Crystal	Space group	Case	Functional	Result	lab value
HfZr<sub>3</sub>CN<sub>3</sub>	R3m	uniaxial strain ∥ [1-100]: +0.5%	r²SCAN	lattice constant a 3.264 Å; c 31.89 Å; density 8.594 g cm⁻³; mean distance to the closest neighbouring atom 2.277 Å; shortest C–X distance (X in the first shell) 2.292 Å; d<sub>max</sub> from C to its first coordination shell 2.305 Å	-
FeCoPd	P3m1	-	GGA-PBEsol	atomic volume 12.3 A^3/atom	-
SnTi2SiO8	Cmm2	-	r2SCAN+rVV10	E<sub>form</sub> -2.84 eV per atom	-
Sr<sub>2</sub>PdO<sub>3</sub>	Immm	-	r²SCAN	atomic volume 15.1 A^3/atom	volume 15.05 Å³/atom (diffraction)
In<sub>4</sub>PAs<sub>3</sub>	P-4m2	-	GFN1-xTB (tight binding)	atomic volume 27.7 A^3/atom	-
MgCdAl<sub>4</sub>O<sub>8</sub>	F-43m	-	MACE-MPA-0 (machine-learned potential)	longitudinal sound velocity v<sub>l</sub> (polycrystalline) 7.991 km/s; isotropic aggregate V<sub>S</sub> 4.161 km/s; elastic-constant Debye temperature T<sub>D</sub> 637.3 K	-
vacancy-ordered double perovskite rubidium hexabromostannate	-	-	GGA-PBEsol	calculated band gap 1.13 eV	-
TaW<sub>2</sub>CN<sub>2</sub>	Amm2	-	GGA-PBE	atomic volume 10.6 A^3/atom	-
Li<sub>2</sub>ZrWO<sub>6</sub>	R3	(0001) plane strained biaxially by -0.5%	HSE06@PBE	calculated smallest direct gap 5.121 eV	-
TaRuN	P4/nmm	-	PET-OMat-S (machine-learned potential)	G<sub>VRH</sub> 161.3 GPa; modulus of elasticity (Hill average) 407.0 GPa; C11 493.2 GPa; C12 244.8 GPa; C13 158.9 GPa; C33 465.8 GPa	-
tantalum pentoxide	Cmmm	uniaxial strain ∥ [010]: -1.5%	PBE0@PBE	calculated smallest direct gap 5.127 eV	unstrained Ta2O5 (Amm2): band gap 4.0 eV (powder, diffuse reflectance)
rock salt yttrium bismuthide	-	-	AM05	K<sub>0</sub> 61 GPa	-